First-principles data

Crystal & Symmetry & System & Theory & Remark & Result & experiment \\
\hline
Lu3ZrTe4 & Pm-3m, No. 221 & - & PET-OMAD-S (machine-learned potential) & - & C11 146.1 GPa; C12 12.90 GPa; C44 -15.62 GPa & - \\
PtNi & R-3m, No. 166 & in the PtCu lattice & SCAN & - & magnetization M 0.6 μ_B/atom & unstrained PtNi (disordered, Fm-3m): saturation moment per atom = 0.25 μB (disordered, vibrating sample magnetometer) \\
ZrSnSe3Te & - & sheet, +3% biaxial strain in its plane & PBE+SOC & doubtful & workfunction 5.5 eV & - \\
rhombohedral Sb & R-3m, No. 166 & - & PBE & - & average volume per atom 32 A^3/atom & volume = 29.96 Å³/atom (4 K, diffraction) \\
HgBa2CdO4 & P4/mmm, No. 123 & - & revTPSS & doubtful: it includes the strain energy of another functional's geometry & formation energy from the elements -1.6 eV per atom & - \\
HfZrTiSiO8 & P2, No. 3 & (100)-plane biaxial strain: -2% & r2SCAN & doubtful & hole eff. mass (directional harmonic avg.) 2.561 mₑ & - \\
Mg3Bi2 & P-3m1, No. 164 & in the Mg3Sb2 lattice & PBEsol & without LO-TO splitting & ω_max(Γ) 248 cm^-1 & - \\
Mn2FePd & P4/mmm, No. 123 & - & PBEsol & - & magnetization M 2.0 μ_B/atom & - \\
RuFe & R-3m & - & PET-OMat-S (machine-learned potential) & not the ground state & ΘD (elastic) 434.5 K & - \\
PrNi2Hg & Pnma, No. 62 & - & PBE & - & unit-cell edge length a 7.006 Å; b 6.433 Å; lattice constant c 6.948 Å & - \\
AlIn2GaSe6 & R3 & - & PBE+D3 & doubtful & DOS near EF (about ±0.2 eV) 0.013 states/eV per atom & - \\
3R-YCuO2 & - & -0.5% [0001] uniaxial strain & PBEsol & - & static dielectric constant ε0 11 & - \\